When B2 IrAl (Pm-3m) is calculated with rSCAN (remark: doubtful), the mean density of states in a window of roughly ±0.2 eV centred on EF is 0.235 states/eV per atom.
We ran PBEsol on SrPd2As2 (P4/nmm) and found that its mean density of states in a window of roughly ±0.2 eV centred on EF is 0.523 states/eV per atom.
We ran r²SCAN on Ni and found that its mean density of states in a window of roughly ±0.2 eV centred on EF is 1.220 states/eV per atom, its avg. Fermi velocity vF is 3.574 10⁵ m/s, its spin polarization near the Fermi level is -76.84 % and its maximum spin magnetic moment on a single atom is 0.821 μB. Measurements on Ni (Fm-3m) find an ordered moment of 0.6 μB (for Ni, reduced to saturation at 0 K).
We ran LDA on Ag1 Pt2 Zn1 (Pmmm) ((100) biaxial strain, ε = +2%) and found that its mean density of states in a window of roughly ±0.2 eV centred on EF is 0.364 states/eV per atom and its avg. Fermi velocity vF is 7.624 10⁵ m/s.
When L12 Pt3Sn (Pm-3m) is calculated with LAK, the mean density of states in a window of roughly ±0.2 eV centred on EF is 0.278 states/eV per atom and the avg. Fermi velocity vF is 3.098 10⁵ m/s.
When a 2D sheet of Nb1 S2 Se2 Ta1 (biaxially strained in plane by +0.8%) is calculated with AM05, the mean density of states in a window of roughly ±0.2 eV centred on EF is 0.524 states/eV per atom, the E_strain is 1.275 meV atom⁻¹ and the average in-plane stress (tensile positive) is 0.824 N/m.
We ran PBEsol on ErSi2 (P6/mmm) (remark: doubtful) and found that its mean density of states in a window of roughly ±0.2 eV centred on EF is 3.387 states/eV per atom, its avg. Fermi velocity vF is 0.585 10⁵ m/s and its spin polarization near the Fermi level is -90.65 %.
When Co1 Fe3 Mn3 (Cm) is calculated with PBE (remark: doubtful), the mean density of states in a window of roughly ±0.2 eV centred on EF is 1.526 states/eV per atom.
We ran LDA on F6 Hg1 Pb1 (P4/mmm) (cell parameters taken from HgGeF6) and found that its mean density of states in a window of roughly ±0.2 eV centred on EF is 0.103 states/eV per atom.
We ran optB86b-vdW on Cl1 Li1 N1 Nb1 (P-6m2) ((0001) biaxial strain, ε = +0.8%) and found that its mean density of states in a window of roughly ±0.2 eV centred on EF is 0.553 states/eV per atom.
We ran PBE on beta-NiZn (Pm-3m) (-3.6% strain along [001], no Poisson relaxation) and found that its mean density of states in a window of roughly ±0.2 eV centred on EF is 0.535 states/eV per atom and its avg. Fermi velocity vF is 5.109 10⁵ m/s.
When Ni2BiBr (P-6m2) (at 10 GPa) is calculated with WC, the mean density of states in a window of roughly ±0.2 eV centred on EF is 0.385 states/eV per atom and the avg. Fermi velocity vF is 5.177 10⁵ m/s.
When TiTaSi4 (F222) is calculated with r²SCAN, the mean density of states in a window of roughly ±0.2 eV centred on EF is 0.246 states/eV per atom.
When Hg1 O1 Si1 Sn1 (R3m) is calculated with r²SCAN, the mean density of states in a window of roughly ±0.2 eV centred on EF is 0.120 states/eV per atom.
When Li2 Mg1 Mn1 Pd4 (R-3m) ((0001) biaxial strain, ε = -1.2%) is calculated with PBEsol, the mean density of states in a window of roughly ±0.2 eV centred on EF is 0.248 states/eV per atom, the spin polarization near the Fermi level is -3.40 %, the maximum spin magnetic moment on a single atom is 3.802 μB, the E_strain is 3.021 meV atom⁻¹ and the mean in-plane stress σ∥ (positive = tensile) is -2.781 GPa.
When O6 Ti1 Y3 (P-62m) is calculated with r²SCAN, the mean density of states in a window of roughly ±0.2 eV centred on EF is 0.401 states/eV per atom, the spin polarization near the Fermi level is 82.05 % and the maximum spin magnetic moment on a single atom is 0.665 μB.